| compound | space group | system | functional | result | experiment |
|---|---|---|---|---|---|
| tetragonal NaCa₂Mg₅Pd₂ | P4/mbm, #127 | - | r2SCAN | width of the photon-energy range with indefinite permittivity 0.00 eV; C*ab 11; L* colour parameter 90; a* (+ red, − green) -2; yellowness (b*) 11; smallest principal value of ħω_p 4.60 eV | - |
| trigonal YBeBr | P-3m1, #164 | - | linear response in r2SCAN | r2SCAN electron-phonon coupling strength 0.59 | - |
| rhombohedral OsBe₂Si₂ | R-3m, #166 | - | r2SCAN | net spin moment 0.00 μB per atom | - |
| monoclinic LiCu₂TaO₄ | C2/c, #15 | - | r2SCAN | ΔEf -1.99 eV atom⁻¹ | - |
| tetragonal mercuric fluoride (HgF₂) | P4/nmm, #129 | - | the Bethe-Salpeter equation (on r2SCAN's bands) | Eb^BSE (lowest singlet exciton) 0.384 eV; energy of the first bright exciton relative to the lowest singlet exciton 287 meV | - |
| orthorhombic Tc₃As₇ | Cmcm, #63 | - | r2SCAN | mass density 7.99 g/cm3; energy relative to the most stable decomposition products 253 meV/atom; cohesive energy Ec 3.89 eV atom⁻¹; density of states at the Fermi level 0.56 per eV per atom | - |
| trigonal silver hexachloroplatinate (Ag₂PtCl₆) | P-31m, #162 | - | r2SCAN+D4 | ΔEf -0.67 eV atom⁻¹ | Ag2PtCl6 (Fm-3m): formation enthalpy = -527 kJ/mol (single crystal, 298 K) |
| Ti2CoOs | Fm-3m | - | r2SCAN | ΔEf -0.61 eV atom⁻¹ | - |
| hexagonal Sc₃Ni₃Ga₃H₂ | P-62m, #189 | - | r2SCAN | net spin moment 0.00 μB per atom | - |
| Ca2RuH4 | I4/mmm | temperature: 600, bands: hse06, doping: 21 | Boltzmann transport at a constant relaxation time (r2SCAN's bands fitted to HSE06's, with spin-orbit coupling) | power factor S²σ at optimal hole doping at 600 K for a relaxation time of 10 fs 33.6 μW/(cm K²); p-type PF_max (best axis, 600 K, τ = 10 fs) 42.6 μW/(cm K²); p-type PF_best/PF_worst at 600 K and the optimal doping for the best axis 2.6 | - |
| chalcopyrite MgSiSb₂ | - | - | r2SCAN | ΔEf -0.12 eV atom⁻¹ | - |
| tetragonal YSnTe₂Se₂ | P4/nmm, #129 | - | r2SCAN+rVV10 | mass density 6.26 g/cm3; energy relative to the most stable decomposition products 55 meV/atom; cohesive energy Ec 4.02 eV atom⁻¹; density of states at the Fermi level 0.15 per eV per atom | - |
| trigonal Ag₃O | P-31m, #162 | - | r2SCAN | atomic volume 15.2 Å³ per atom | volume = 15.16 Å³/atom (diffraction) |
| tetragonal Ta₄GeP | P4/mcc, #124 | - | r2SCAN | mass density 14.25 g/cm3; energy relative to the most stable decomposition products 87 meV/atom; cohesive energy Ec 7.04 eV atom⁻¹; density of states at the Fermi level 0.52 per eV per atom | - |
| vasilite (Pd₁₆S₇) | - | - | r2SCAN | atomic volume 16.0 Å³ per atom | volume = 15.48 Å³/atom (diffraction) |
| rhombohedral Lu₂ON | R-3m, #166 | - | r2SCAN | net spin moment 0.00 μB per atom | - |